1. Ba₆ZrSe₈ (space group Fm3̄m, No. 225): GGA-PBEsol volume 35.4 Å³/atom
2. Pt₂Cu₂InSn (space group I4mm, No. 107): MACE-MPA-0 (machine-learned potential) volume 17.2 Å³/atom
3. TiHfSb (space group I4/mmm): PET-MAD-S 1.6 (machine-learned potential) volume 20.8 Å³/atom
4. ordered Mg₀.₂₅Cd₀.₅Zn₀.₂₅Se (space group Cm, No. 8): GGA-PBEsol volume 26.1 Å³/atom
5. SrVF₆ (space group R3̄m, No. 166), ε_biax = +1% in the (112̄0) plane: SevenNet-l3i5+D3(BJ) (machine-learned potential) volume 13.2 Å³/atom
6. CaSbNO₂ (space group Ima2, No. 46): revPBE0 volume 12.5 Å³/atom
7. LiNbPtZn (space group F4̄3m, No. 216): PET-OMat-S (machine-learned potential) volume 14.9 Å³/atom
8. BeCd₃HgTe₅ (space group P1, No. 1): r²SCAN volume 32.3 Å³/atom
9. AlRu₂B₂ (space group P4/mbm, No. 127): r²SCAN+SOC volume 10.2 Å³/atom
10. YLaSi₂ (space group Amm2, No. 38): BLYP volume 25.0 Å³/atom
11. stannite copper zinc germanium selenide (space group I4̄2m, No. 121): PET-MAD-S 1.6 (machine-learned potential) volume 21.8 Å³/atom; vs experiment: volume 21.73 Å³/atom (diffraction)
12. monoclinic zirconia (space group P2₁/c, No. 14), pressure: 5 GPa: rigid-ion Morse (force field) volume 11.5 Å³/atom; vs experiment: ZrO2 (P21/c) at ambient pressure: volume 11.88 Å³/atom (diffraction)
13. Sn3SiGe4 (space group Amm2), +1% biaxial strain in the (100) plane: HSE volume 27.3 Å³/atom
14. NaLi₂S₉ (space group Imm2, No. 44): HSE volume 21.1 Å³/atom
15. NaLi2VS2Se2 (space group Cmm2): r²SCAN+D3(BJ)-ATM volume 30.5 Å³/atom
16. Ag₂HgSnS₂Te₂ (space group Fmm2, No. 42): MACE-MPA-0+D3(BJ) (machine-learned potential) volume 28.6 Å³/atom
17. Hf₂SnSSe₅ (space group P3m1, No. 156), uniaxially strained by +1.6% along [112̄0]: vdW-DF2 volume 28.4 Å³/atom
18. ordered HgSe₀.₆Te₀.₄ (space group R3m, No. 160): PET-OMAD-S (machine-learned potential) volume 31.1 Å³/atom
19. Sr₂PdAl₂Ga (space group P6̄m2, No. 187): GGA-PBEsol volume 25.2 Å³/atom
20. Sr₂SnTe₃ (space group Immm, No. 71): GGA-PBEsol volume 34.7 Å³/atom
21. TaW3Se7Te (space group P3m1): rVV10 volume 22.3 Å³/atom
22. MnAl2Te4 (space group I-42m): HSE volume 32.1 Å³/atom
23. SrGeN₂O₈ (space group C2/m, No. 12): GGA-PBEsol volume 10.7 Å³/atom
24. Hf3Si4C7 (space group R3m): GGA-PBEsol volume 12.5 Å³/atom